Computed values

formula, symmetry, theory, result, expt.
zinc-blende CdTe, F-43m, GGA-PBE, lattice parameter a 6.617 angstrom, a = 6.482 Å (zinc blende)
rock-salt BaSe, Fm-3m, HSEsol, static relative permittivity 12.2, static permittivity 10.7
Tl, #194, GGA-PBE, lattice parameter a 3.587 angstrom; c lattice constant 5.633 angstrom, "a = 3.456, c = 5.53 Å (hcp, 291 K, X-ray diffraction)"
marcasite-type OsSb2, -, GGA-PBEsol, formation enthalpy -0.02 eV per atom, "formation enthalpy -22.2 kJ/mol (powder, high-temperature direct synthesis calorimetry)"
farringtonite Mg3O8P2, #14, r²SCAN, formation enthalpy -2.85 eV per atom, formation enthalpy -3780.7 kJ/mol (298 K)
alpha-Bi2O2(SeO3), Aem2, PBE0, lattice parameter a 11.652 angstrom; unit-cell edge length b 16.470 angstrom; c lattice constant 5.498 angstrom, "a = 11.425, b = 16.244, c = 5.487 Å (293 K, diffraction, on the paper's own axes)"
CuRb2S4V, #70, B3LYP, calculated direct gap Eg^dir 2.92 eV, -
CCr2Ga, #194, DFT-LDA, K0 217 GPa, bulk modulus 188 GPa (MAX phase)